In experiments on VB2 (P6/mmm), the formation enthalpy is -203.8 kJ/mol (298.15 K). Within r²SCAN, AlB2-type vanadium diboride (space group P6/mmm) is found to have a formation energy from the elements of -0.78 eV atom⁻¹.
PdTe (space group Fm-3m) (+1.5% biaxial strain in the (001) plane) was studied in r2SCAN+rVV10, where its electronic DOS in a window of about ±0.2 eV centered on the Fermi energy equals 0.585 states/eV per atom, its mean Fermi speed equals 9.860 10⁵ m/s, its strain-induced change in total energy equals 6.824 meV/atom and its average in-plane stress (tensile positive) equals 3.330 GPa.
Experimentally, unstrained Fe3Ga (Pm-3m) has a = 3.701 Å (diffraction). Within PBEsol, L12 Fe3Ga (uniaxially strained by -1.5% along [111]) is found to have a lattice parameter a of 3.588 Å, a crystallographic density Dx of 8.529 g/cc, an average nearest-neighbor distance ⟨dNN⟩ of 2.522 Å, a min. Ga–1NN distance of 2.522 Å, a longest Ga–X distance (X = first-shell neighbor) of 2.553 Å and a mean transverse normal strain of 0.330 %.
Within vdW-DF-C09, Sr2MnBr6 (space group R-3) (cell parameters taken from Ca2MnBr6) is found to have a maximum local spin moment of 4.571 μ_B.
Mg4Pd3Cd (space group R-3m) was studied in PET-MAD-S 1.6 (machine-learned potential) (remark: without LO-TO splitting), where its highest phonon wavenumber at q = 0 (without LO–TO splitting) equals 275 1/cm.
Within PBEsol, TiTaCu5Pt (space group Pmm2) is found to have a V/N of 13.4 A^3/atom.
AgCuPdSn (space group Pmmm) was studied in HSE06, where its electronic DOS in a window of about ±0.2 eV centered on the Fermi energy equals 0.284 states/eV per atom and its mean Fermi speed equals 10.78 10⁵ m/s.
C12H18Cd2Cl4N6Te2 (space group P-1) was studied in HSE06+D3(BJ), where its formation energy from the elements equals -0.21 eV atom⁻¹.
Ti6CoAg (space group I4/mmm) was studied in PBEsol, where its lattice parameter a equals 4.268 Å, its c-axis lattice parameter equals 13.61 Å, its crystallographic density Dx equals 6.084 g/cc and its average nearest-neighbor distance ⟨dNN⟩ equals 2.700 Å.
Within AM05, Pd3InSn2Sb6 (space group R-3) is found to have an electronic DOS in a window of about ±0.4 eV centered on the Fermi energy of 0.531 states/eV per atom.
Within HSE06, ordered Cd0.25Mg0.75S0.625Te0.375 (space group P3m1) is found to have a calculated direct band gap of 1.381 eV and a reciprocal of the direction-averaged inverse hole effective mass of 0.379 mₑ.
Within PBEsol, PtCu (space group C2) (ε_biax = -3.6% in the (100) plane) is found to have a strain-induced change in total energy of 49.52 meV/atom and an average in-plane stress (tensile positive) of -17.54 GPa.
SrHOCl (space group P3m1) was studied in HSE06, where its V/N equals 19.2 A^3/atom.
Pb5MgSeTe5 (space group P3m1) was studied in PET-OMAD-S (machine-learned potential), where its Hill-averaged shear modulus GH equals 20.05 GPa, its Young's modulus E in the Hill approximation equals 51.78 GPa, its elastic stiffness c11 equals 63.71 GPa, its elastic stiffness c12 equals 24.80 GPa, its elastic stiffness c13 equals 34.15 GPa and its elastic stiffness c33 equals 59.70 GPa.
CrIr2Ge (space group Fm-3m) was studied in PBEsol (remark: without LO-TO splitting), where its highest phonon wavenumber at q = 0 (without LO–TO splitting) equals 244 1/cm.
As measured, unstrained PbSnO3 (Fd-3m) has a band gap of 2.8 eV (powder, UV-vis diffuse reflectance). PbSnO3 (space group I4/mcm) (+1.5% biaxial strain in the (001) plane) was studied in vdW-DF-cx, where its calculated energy band gap equals 1.38 eV.
Cu7Ni2Sn2Sb (space group P-3m1) was studied in PBEsol, where its V/N equals 13.6 A^3/atom.
LuNiGa5 (space group P4/mmm) was studied in r²SCAN, where its lowest zone-center optical phonon frequency (negative if imaginary) equals 89.39 1/cm.
Hf2ZrO (space group Cc) (ε_biax = +0.5% in the (001) plane) was studied in PBEsol, where its electronic DOS in a window of about ±0.2 eV centered on the Fermi energy equals 0.355 states/eV per atom, its strain-induced change in total energy equals 0.736 meV/atom and its average in-plane stress (tensile positive) equals 1.380 GPa.
Within PBEsol, AuCd2AlTe4 (space group I-42m) is found to have a V/N of 31.8 A^3/atom.
Within HSE06, MgC2 (magnesium acetylide) (space group C2/m) is found to have a calculated direct band gap of 4.832 eV and a reciprocal of the direction-averaged inverse hole effective mass of 1.391 mₑ.
Within WC, Rh2MnIn (space group P4/mmm) (spins parallel) is found to have a total magnetic moment per atom of 1.10 μB per atom.
KNiO6I (space group P312) (+2.4% uniaxial strain along [0001], other dimensions held) was studied in LDA (remark: doubtful), where its conduction-band effective mass equals 3.06 mₑ.
Cd3ZnS2Te2 (space group P3m1) was studied in Stillinger-Weber (force field) (remark: without LO-TO splitting), where its highest phonon wavenumber at q = 0 (without LO–TO splitting) equals 409 1/cm.
Within EAM (force field), Co2Cu4Al (space group R3m) is found to have a Hill-averaged shear modulus GH of 36.89 GPa, a Young's modulus E in the Hill approximation of 99.08 GPa, an elastic stiffness c11 of 169.7 GPa, an elastic stiffness c12 of 78.76 GPa, an elastic stiffness c13 of 61.88 GPa and an elastic stiffness c33 of 203.8 GPa.
Au6InSn (space group Cmmm) was studied in PET-OMat-S (machine-learned potential), where its Hill-averaged shear modulus GH equals 16.92 GPa, its Young's modulus E in the Hill approximation equals 47.85 GPa, its VRH Poisson's ratio equals 0.413, its longitudinal sound speed in the polycrystalline material equals 2.782 km s⁻¹, its transverse sound velocity vt of the polycrystalline aggregate equals 1.069 km s⁻¹ and its Debye characteristic temperature from elastic data equals 133.3 K.
Within v2-sregTM, GeBiTe3 (space group R-3) is found to have a conduction-band effective mass of 0.11 mₑ.
Within LDA, BaAgCuSb2 (space group P4/nmm) is found to have an electronic DOS in a window of about ±0.2 eV centered on the Fermi energy of 0.383 states/eV per atom.
In2Ga2Te3O3 (space group Cm) was studied in r2SCAN+D3(BJ), where its formation energy from the elements equals -0.95 eV atom⁻¹.
SrCd3Al2 (space group P6/mmm) was studied in r²SCAN, where its bulk elastic modulus equals 49 GPa.
Within HSE06, Ti2IrAl5 (space group C2/m) is found to have a lowest zone-center optical phonon frequency (negative if imaginary) of -49.00 1/cm.
GeTiO3 (space group Amm2) was studied in r²SCAN, where its V/N equals 12.2 A^3/atom.